Computed values

Crystal	Space group	System	Functional	Result	measured
ScZnAlO4	R3m	Cu substituting for Zn, under -3% of biaxial strain in the (0001) plane (on the ordered crystal's own axes), 1 in 4	HSE03	theoretical largest energy gap near the Fermi level 2.957 eV; theoretical E_gap (HOMO-LUMO) 0.000 eV; total spin moment ms of the cell 1 μ_B; highest spin moment of any atom 0.632 μ_B	-
strontium magnesium selenide SrMgSe2	R-3m	neutral Se vacancy, biaxial ε∥ = -1.5% in (0001) ({111} in cubic indices), 28 atoms/cell	HSE06@PBE	theoretical largest energy gap near the Fermi level 1.500 eV; theoretical E_gap (HOMO-LUMO) 1.289 eV	-
ordered Sn0.2Si0.3Ge0.5	C2	C substituting for Ge (site 2 of 3), 6.67% C-doped	HSEsol	theoretical largest energy gap near the Fermi level 0.918 eV; theoretical E_gap (HOMO-LUMO) 0.918 eV	-
Bi2Sb2Te5Se	P1	-	PBE+D4	theoretical largest energy gap near the Fermi level 0.428 eV; theoretical E_gap (HOMO-LUMO) 0.428 eV	-
ZnSe2O5	Pbcn	-	HSEsol	theoretical largest energy gap near the Fermi level 4.233 eV; theoretical E_gap (HOMO-LUMO) 4.233 eV	-
tungsten(IV) sulfide (WS2)	-	As substituting for S in a sheet, 12.5% As-doped	PBE	theoretical largest energy gap near the Fermi level 1.522 eV; theoretical E_gap (HOMO-LUMO) 0.000 eV	-
indium(II) sulfide (InS)	C2/m	ε_biaxial = +1%, strain plane (001)	B3LYP	theoretical largest energy gap near the Fermi level 1.553 eV; theoretical E_gap (HOMO-LUMO) 1.553 eV	unstrained InS (β, orthorhombic, Pnnm): band gap 2.07 eV (indirect)
ordered Hf0.5Zr0.5O2	I41/a	N substituting for O, 12.5% N-doped	HSE06@PBE	theoretical largest energy gap near the Fermi level 2.142 eV; theoretical E_gap (HOMO-LUMO) 2.142 eV; total spin moment ms of the cell 1 μ_B; highest spin moment of any atom 0.272 μ_B	-
ZrSiC2	P3m1	-	LDA	theoretical largest energy gap near the Fermi level 0.650 eV; theoretical E_gap (HOMO-LUMO) 0.650 eV	-
lithium silver bromide LiAg2Br3	P2/m	-	LDA	theoretical largest energy gap near the Fermi level 0.847 eV; theoretical E_gap (HOMO-LUMO) 0.847 eV	-
YAlPAs	Pmm2	S substituting for P, 1 in 8	r2SCAN	theoretical largest energy gap near the Fermi level 0.917 eV; theoretical E_gap (HOMO-LUMO) 0.000 eV	-
ordered Sn0.25Si0.75C	P-43m	Ga substituting for Sn, 1 in every 8 substituted	revPBE+D3(BJ)	theoretical largest energy gap near the Fermi level 1.719 eV; theoretical E_gap (HOMO-LUMO) 0.000 eV	-
wurtzite aluminium arsenide	-	-	r²SCAN0	theoretical largest energy gap near the Fermi level 3.419 eV; theoretical E_gap (HOMO-LUMO) 3.419 eV	AlAs (zinc blende, F-43m): band gap 2.1 eV (photoresponse of surface barrier contact)
ordered GaSe0.75S0.25	-	neutral S vacancy in a sheet, 32-atom host supercell	PBEsol	theoretical largest energy gap near the Fermi level 1.056 eV; theoretical E_gap (HOMO-LUMO) 1.056 eV	-
In6P5As	C222	neutral P vacancy (site 3 of 3), 24-atom host supercell	PBE	theoretical largest energy gap near the Fermi level 0.341 eV; theoretical E_gap (HOMO-LUMO) 0.000 eV	-
TiSiC2	P3m1	-	HSE03	theoretical largest energy gap near the Fermi level 1.301 eV; theoretical E_gap (HOMO-LUMO) 1.301 eV	-
Mg2GeSiO6	R3	In substituting for Si, 1 in every 4 substituted	LDA	theoretical largest energy gap near the Fermi level 3.611 eV; theoretical E_gap (HOMO-LUMO) 0.000 eV	-
barium copper selenide BaCu2Se2	I4/mmm	Br substituting for Se, 1 in every 10 substituted	PBE	theoretical largest energy gap near the Fermi level 0.746 eV; theoretical E_gap (HOMO-LUMO) 0.000 eV	undoped BaCu2Se2 (Pnma): band gap 1.8 eV (powder, 295 K, diffuse reflectance)
zirconium orthogermanate (ZrGeO4)	I-4m2	Sc substituting for Zr, 1 in every 5 substituted	HSEsol	theoretical largest energy gap near the Fermi level 4.355 eV; theoretical E_gap (HOMO-LUMO) 0.000 eV; total spin moment ms of the cell 1 μ_B; highest spin moment of any atom 0.163 μ_B	-
titanium(IV) oxide (TiO2)	P6222	Br substituting for O, 16.7% Br-doped	PBE	theoretical largest energy gap near the Fermi level 3.245 eV; theoretical E_gap (HOMO-LUMO) 0.000 eV	undoped TiO2 (anatase, I41/amd): band gap 3.2 eV (bulk)
strontium difluoride (SrF2)	I4/mmm	Pb substituting for Sr, doped at 1 in 8, biaxially strained by -2.25% in the (001) plane	PBEsol	theoretical largest energy gap near the Fermi level 5.841 eV; theoretical E_gap (HOMO-LUMO) 5.841 eV	-
beta-TaNO	P21/c	-	r²SCAN+rVV10	theoretical largest energy gap near the Fermi level 2.279 eV; theoretical E_gap (HOMO-LUMO) 2.279 eV	optical gap 2.4 eV (at an unstated temperature, by diffuse reflectance)
magnesium zinc oxide MgZn2O3	P3m1	neutral antisite Zn on the Mg sublattice (site 2 of 2), 36-atom host supercell	PBE0@PBE	theoretical largest energy gap near the Fermi level 3.620 eV; theoretical E_gap (HOMO-LUMO) 3.620 eV	MgZn2O3 (alloy, P63mc): band gap 3.99 eV (film, optical transmission)
cassiterite (tin(IV) oxide)	-	neutral O vacancy, 24-atom host supercell	PBEsol	theoretical largest energy gap near the Fermi level 1.069 eV; theoretical E_gap (HOMO-LUMO) 1.069 eV	undoped SnO2 (P42/mnm): band gap 3.47 eV (298 K)
wurtzite zinc monosulfide	P63mc	-	TPSS	theoretical largest energy gap near the Fermi level 2.490 eV; theoretical E_gap (HOMO-LUMO) 2.490 eV	band gap 3.91 eV (2H, 2 K, gap at Gamma)
SnPtS2Se2	P3m1	-	r²SCAN+D3(BJ)	theoretical largest energy gap near the Fermi level 0.636 eV; theoretical E_gap (HOMO-LUMO) 0.636 eV	-
Al3PAs2	P3m1	neutral antisite As on the P sublattice, 24-atom host supercell	r²SCAN+D3(BJ)	theoretical largest energy gap near the Fermi level 1.650 eV; theoretical E_gap (HOMO-LUMO) 1.650 eV	-
beta-Si3N4	P63/m	C substituting for N (site 1 of 2), 1 in 24	HSE06@PBE	theoretical largest energy gap near the Fermi level 2.733 eV; theoretical E_gap (HOMO-LUMO) 2.290 eV; total spin moment ms of the cell 1 μ_B; highest spin moment of any atom 0.228 μ_B	undoped Si3N4 (amorphous): band gap 5.0 eV (stoichiometric)
barium zirconium titanium oxide Ba2ZrTiO6	Fm-3m	neutral antisite Ti on the Zr sublattice, 40-atom host supercell	r2SCAN	theoretical largest energy gap near the Fermi level 2.862 eV; theoretical E_gap (HOMO-LUMO) 2.862 eV	undoped Ba2ZrTiO6 (alloy, Pm-3m): band gap 3.3 eV (diffuse reflectance)
Zn6S5Se	P3m1	-	PBEsol	theoretical largest energy gap near the Fermi level 1.611 eV; theoretical E_gap (HOMO-LUMO) 1.611 eV	-
SiGe	Pmma	neutral Si interstitial, 32-atom cell	r2SCAN	theoretical largest energy gap near the Fermi level 0.321 eV; theoretical E_gap (HOMO-LUMO) 0.000 eV	Si0.5Ge0.5 (alloy, amorphous): optical gap 1.43 eV (film, hydrogenated a-Si,Ge:H, about 50 at.% Ge, magnetron sputtered, Tauc plot)
trimagnesium diarsenide (Mg3As2)	P42/nmc	neutral Mg vacancy (site 3 of 3), 40-atom host supercell	PBE+D3	theoretical largest energy gap near the Fermi level 1.230 eV; theoretical E_gap (HOMO-LUMO) 0.000 eV	undoped Mg3As2 (cubic, Ia-3): band gap 2.6 eV